A two-dimensional (2D) nanosheet of AuP was studied in HSEsol, where its theoretical bandgap equals 0.00 eV.

Within GGA-PBEsol, SnSi2 in P-3m1 (on the lattice of GeSi2) is found to have an average DOS within approximately ±0.2 eV of the Fermi level of 0.252 states/eV per atom.

Within GGA-PBE, HfSi3C4 in P3m1 (at 10 GPa) is found to have a theoretical bandgap of 0.88 eV.

TlCl in Fm-3m was studied in revPBE, where its volume per atom equals 37.6 Å³/atom. In experiments on TlCl (Pm-3m), the volume is 29.68 Å³/atom (diffraction).

Se in P3121 (at 1 GPa) was studied in PBE+D3(BJ), where its enthalpy with the P3221 phase taken as zero equals -0.02 meV atom⁻¹.

LiNbO3-type LiTaO3 was studied in AM05, where its theoretical minimum direct band gap equals 3.679 eV. In the lab, it shows a smallest direct gap of 4.9 eV (298 K).

Within PET-MAD-S 1.6 (machine-learned potential), a sheet of SnSb2Te4 is found to have an average in-plane Young's modulus of the sheet of 52.10 N/m.

B2 AlIr in Pm-3m was studied in CHGNet 0.3.0 (machine-learned potential), where its volume per atom equals 13.7 Å³/atom.

TaRuS4 in P21/c was studied in r²SCAN, where its cell length a equals 5.933 Å, its length of lattice vector b equals 5.819 Å, its cell parameter along the c axis equals 5.865 Å, its density ρ equals 6.730 g/cm3, its mean nearest-neighbour (NN) spacing equals 2.383 Å and its conventional unit-cell parameter β equals 90.64 deg.

Ag2CuBr3 in P-3m1 was studied in PBE+D3(BJ) (remark: doubtful), where its hole effective mass (harmonic mean over directions) equals 0.881 mₑ.

anatase-type ZrO2 (+3% biaxial strain in the (001) plane, other dimensions held) was studied in HSE06@PBE, where its theoretical minimum direct band gap equals 5.840 eV. As measured, unstrained ZrO2 (monoclinic, P21/c) has a smallest direct gap of 5.3 eV (electron energy loss spectroscopy).

TaGeSi in P3212 was studied in GGA-PBE, where its volume per atom equals 15.5 Å³/atom.

Within HSE06@PBE, wurtzite ZnS in P63mc (+1.5% biaxial strain in the (10-10) plane, other dimensions held) is found to have a theoretical minimum direct band gap of 3.250 eV. Measurements on unstrained ZnS (2H, P63mc) find a band gap of 3.91 eV (2 K, gap at Gamma).

MoAg in Cmmm was studied in MACE-MPA-0 (machine-learned potential), where its lowest q = 0 optical phonon frequency ν_opt (minus sign if imaginary) equals 81.49 cm-1.

Within GGA-PBEsol, MnP-type PtGe is found to have a density ρ of 13.74 g/cm3, a mean nearest-neighbour (NN) spacing of 2.487 Å, a cell length a of 5.742 Å, a length of lattice vector b of 3.710 Å, a cell parameter along the c axis of 6.074 Å and a Pt-site bond length averaged over the 10 nearest neighbours of 2.735 Å. In the lab, it shows a = 5.75, b = 3.72, c = 6.11 Å (powder, X-ray diffraction, on the paper's own axes).

Within GGA-PBE, LiH2OCl in Cmcm (+0.75% biaxial strain in the (100) plane) is found to have a theoretical minimum direct band gap of 5.351 eV.

Within GGA-PBEsol, MgCdSn4O6 in P3m1 (on the lattice of MgCdZn4O6) is found to have a mean nearest-neighbour (NN) spacing of 2.030 Å and a Sn-site bond length averaged over the 4 nearest neighbours of 2.135 Å.

Within LDA, BiIn3O6 in R3 (remark: without LO-TO splitting) is found to have a highest phonon wavenumber at q = 0 (without LO–TO splitting) of 595 cm-1.

Within HSE06@PBE, β-Si3N4 (-1.5% biaxial strain in the (10-10) plane) is found to have a theoretical bandgap of 5.99 eV. As measured, unstrained Si3N4 (amorphous) has a band gap of 5.0 eV (approximate value).

Within GGA-PBE, Mg2MnCo in P63cm is found to have a maximum site-projected spin moment of 3.320 Bohr magnetons.

Ge2In2O5 in P-3m1 was studied in rev-vdW-DF2, where its hole effective mass (harmonic mean over directions) equals 1.190 mₑ.

PtPb in P63/mmc (-0.5% biaxial strain in the (10-10) plane) was studied in PET-MAD-S 1.6 (machine-learned potential), where its E_strained − E_unstrained equals 0.589 meV atom⁻¹ and its direction-averaged in-plane stress σip (positive for tension) equals -0.796 GPa.

Within GFN1-xTB (tight binding), Ge5Si7 in Cm (-0.5% biaxial strain in the (001) plane) (remark: doubtful: the gap is so narrow that the bands may be inverted) is found to have an electron effective mass of 0.28 mₑ.

HfZrGe2O8 in I-4m2 (on the lattice of HfZrSi2O8) was studied in r²SCAN, where its theoretical bandgap equals 5.69 eV.

PdSi in Pm-3m was studied in r²SCAN, where its bulk modulus B equals 166 GPa.

Ag3Ni3Sn2 in Pmm2 was studied in AM05, where its average DOS within approximately ±0.2 eV of the Fermi level equals 0.637 states/eV per atom.

Within r²SCAN, Cs2AgSbBr6 double perovskite in Fm-3m (-3% biaxial strain in the (001) plane, other dimensions held) is found to have a mean nearest-neighbour (NN) spacing of 2.952 Å, a shortest center-to-vertex distance in the Ag coordination polyhedron of 2.699 Å and a d_max from Ag to its first coordination shell of 2.830 Å.

Within GFN1-xTB (tight binding), ordered Ge0.625Si0.375 in Cm (+3% uniaxial strain along [100]) is found to have a volume per atom of 23.7 Å³/atom.

Within GGA-PBE, a two-dimensional (2D) nanosheet of RuPd4AlI2 (+2% biaxial strain in its plane) is found to have a work function Φ of 4.80 eV.

WS2 in I-42d was studied in HSE (remark: doubtful: the step to a band edge, which was taken from another method's bands, may not hold here), where its theoretical bandgap equals 0.00 eV. Measurements on WS2 (2H, P63/mmc) find a band gap of 1.4 eV (bulk, indirect).

Within GGA-PBEsol, VTiN2 in P-3m1 is found to have a density ρ of 5.789 g/cm3, a mean nearest-neighbour (NN) spacing of 2.084 Å, a cell length a of 2.834 Å, a cell parameter along the c axis of 5.231 Å and a Ti-site bond length averaged over the 6 nearest neighbours of 2.117 Å.

Within PET-OMAD-S (machine-learned potential), ordered Ge1.5Sn1.5N4 in P-6 is found to have a volume per atom of 14.1 Å³/atom.